Computed values

CaI2 in Pnnm; DFT-PBEsol; volume per atom 40 Å^3/atom
Ta2O5 in Cmmm, (001) in-plane biaxial strain of -0.8%; PET-OMAD-S (machine-learned potential); volume per atom 14 Å^3/atom [expt.: unstrained Ta2O5 (Pmmm): volume = 12.73 Å³/atom (diffraction)]
Sc2In2Al3N7 in Cm, (001) in-plane biaxial strain of -0.75%; DFT-PBEsol; volume per atom 10 Å^3/atom
InGaN2 in P3m1, +2% uniaxial strain along [11-20]; GFN1-xTB (tight binding); volume per atom 15 Å^3/atom
ordered HgS0.5Te0.5 in R3m; Stillinger-Weber (force field); volume per atom 29 Å^3/atom
monoclinic Sc2O3; DFT-PBEsol; volume per atom 11 Å^3/atom [expt.: Sc2O3 (Ia-3): volume = 11.92 Å³/atom (diffraction)]
rock-salt ZrC, +3% strain applied along the [001] axis; DFT (LDA); volume per atom 13 Å^3/atom [expt.: unstrained ZrC (Fm-3m): volume = 12.98 Å³/atom (298 K, diffraction)]
α-Zr in P63/mmc; DFT-PBE; volume per atom 23 Å^3/atom [expt.: volume = 23.28 Å³/atom (diffraction)]
TiSiO4 in C2; rigid-ion Morse (force field); volume per atom 14 Å^3/atom
Sr3Ru2S7 in C2/m; PET-OMat-S (machine-learned potential); volume per atom 22 Å^3/atom
B4SbAs2P in P-42m; PET-OMat-S (machine-learned potential); volume per atom 14 Å^3/atom
calcite-type CdCO3, (0001) in-plane biaxial strain of +4.5%; RPBE; volume per atom 13 Å^3/atom [expt.: unstrained CdCO3 (R-3c): volume = 11.39 Å³/atom (diffraction)]
B2NP in P-4m2; DFT (r2SCAN); volume per atom 9 Å^3/atom
cubic Ag2O in Pn-3m; DFT (r2SCAN); volume per atom 18 Å^3/atom [expt.: volume = 17.50 Å³/atom (diffraction)]
YScNb2O8 in P2, (001) in-plane biaxial strain of +0.75%; DFT-PBEsol; volume per atom 12 Å^3/atom
HfMo3N4 in P-3m1; DFT (r2SCAN); volume per atom 10 Å^3/atom
CaCu3Zn2 in Cmmm, -2% biaxial strain in the (010) plane; DFT-PBE; volume per atom 16 Å^3/atom
GaSc2N3 in P3m1; DFT-PBEsol; volume per atom 13 Å^3/atom
MnPdGe in P-62m; DFT-PBE; volume per atom 15 Å^3/atom [expt.: volume = 15.17 Å³/atom (diffraction)]
LiZnBiS4 in I-4, under an applied pressure of 0.5 GPa; DFT-PBE; volume per atom 25 Å^3/atom
AgCu2Al in F-43m, under an applied pressure of 1.5 GPa; WC; volume per atom 13 Å^3/atom
CuRuPCl in Pmm2; PBE+D3(BJ); volume per atom 18 Å^3/atom
MgSn5O6 in P4mm, (001) in-plane biaxial strain of +1.6%; SevenNet-0+D3(BJ) (machine-learned potential); volume per atom 18 Å^3/atom
WN in P63/mmc; DFT-PBEsol; volume per atom 10 Å^3/atom [expt.: WN (P-6m2): volume = 10.23 Å³/atom (diffraction)]
ScTaMo2 in P2/m, +1% biaxial strain in the (001) plane; DFT-PBE; volume per atom 18 Å^3/atom
YScIn2Al2N6 in P3m1; DFT-PBEsol; volume per atom 11 Å^3/atom
ordered MoS1.5Se0.5 in P3m1; GFN1-xTB (tight binding) (remark: doubtful: it relaxed to a cell whose proportions differ from the given one's by over 8%); volume per atom 18 Å^3/atom
ordered Hf0.25Zr0.5Ti0.25O2 in Amm2, under an applied pressure of 12 GPa; MACE-MPA-0 (machine-learned potential); volume per atom 11 Å^3/atom
YHf2Zr in P-6m2, under an applied pressure of 1.5 GPa; PET-MAD-S 1.6 (machine-learned potential); volume per atom 24 Å^3/atom
ZrAg in Pm-3m; DFT-PBEsol; volume per atom 20 Å^3/atom [expt.: ZrAg (P4/nmm): volume = 19.85 Å³/atom (diffraction)]
ordered In0.5Ga0.5P0.5Sb0.5 in Pm; DFT-PBEsol; volume per atom 27 Å^3/atom
orthorhombic NiGe in Pnma; DFT-PBEsol; volume per atom 13 Å^3/atom [expt.: volume = 13.40 Å³/atom (diffraction)]